DFT results

HfZrO4 (Pmn21), +3% uniaxial strain along [100] / rev-vdW-DF2 / calculated band gap: 3.42 eV
NaLi3Se2 (P-4m2), on the lattice of NaLi3Te2 / HSEsol / calculated band gap: 2.99 eV
LiZnPO4 (I-4, #82) / r2SCAN / calculated band gap: 4.93 eV
AuCu4 (I4/mmm) / r²SCAN+SOC / calculated band gap: 0.00 eV
Mg2GeO4 (P-3m1) / PBEsol+D3(BJ) / calculated band gap: 3.53 eV; vs measured: Mg2GeO4 (spinel, Fd-3m): optical gap = 5.1 eV (film, spectroscopic ellipsometry)
In4SSe (C2/m, #12) / rVV10 / calculated band gap: 0.00 eV
LiRuF6 (P312, #149), -1.2% biaxial strain in the (0001) plane / PBEsol+DMFT / calculated band gap: 1.69 eV
ZnC4H4Se4 (C2) / HSE06 / calculated band gap: 2.62 eV
K3F2Br (Immm, #71), +1.5% uniaxial strain along [100] / SG4 / calculated band gap: 4.72 eV
Mg2LaHgP3 (P63/mmc, #194), +2.4% uniaxial strain along [11-20], other dimensions held / HSE06 / calculated band gap: 0.45 eV
SiO2 (Ibam, #72), at 6 GPa / DD-RSH-CAM / calculated band gap: 9.75 eV; vs measured: SiO2 (phase not stated) at ambient pressure: band gap = 9.0 eV (300 K)
HfGeS2 (R-3m, #166) / HISS / calculated band gap: 0.00 eV
WAu5 (P2/m, #10) / HISS / calculated band gap: 0.00 eV
InGa3As4 (Pm, #6) / revPBE0 / calculated band gap: 1.51 eV; vs measured: In0.25Ga0.75As (alloy, F-43m): band gap = 1.18 eV (film, strained on GaAs, optical measurement)
InAl7N5As3 (Pm, #6) / TM / calculated band gap: 0.00 eV
SnSi4 (C2/m) / TASK / calculated band gap: 0.70 eV
Nb2S5 (Fdd2, #43) / HSE06 / calculated band gap: 1.41 eV
RbCu2VS4 (Ama2), +2.25% shear strain between [100] and [010] / HSE06 / calculated band gap: 2.18 eV; vs measured: unstrained RbCu2VS4 (Ama2): band gap = 1.45 eV (optical measurement)
CdAl2S4 (R-3m, #166), on the lattice of MgAl2S4 / DD-r²SCANH / calculated band gap: 2.97 eV; vs measured: unstrained CdAl2S4 (tetragonal, I-4): band gap = 4.2 eV (approximate)
Ta3Si (I4/mmm, #139), on the lattice of Zr3Si / r2SCAN / calculated band gap: 0.00 eV; vs measured: unstrained Ta3Si (A15, Pm-3n): band gap = 0 eV (a metal, no gap)
YCuSnSe2S (Cc), +2.4% biaxial strain in the (100) plane / GW (G₀W₀@r²SCAN) / calculated band gap: 1.72 eV
reidite (ZrSiO4) (I41/a, #88), +0.8% biaxial strain in the (001) plane / HSE06 / calculated band gap: 5.97 eV; vs measured: unstrained ZrSiO4 (body-centred tetragonal, I41/amd): band gap = 6.5 eV (approximate)
LaPt2Ge2 (I4/mmm), on the lattice of LaFe2Ge2 / HSE12 / calculated band gap: 0.00 eV; vs measured: unstrained LaPt2Ge2 (P21/c): band gap = 0 eV (a metal, no gap)
BaPd2Sn (R-3m, #166) / WC / calculated band gap: 0.00 eV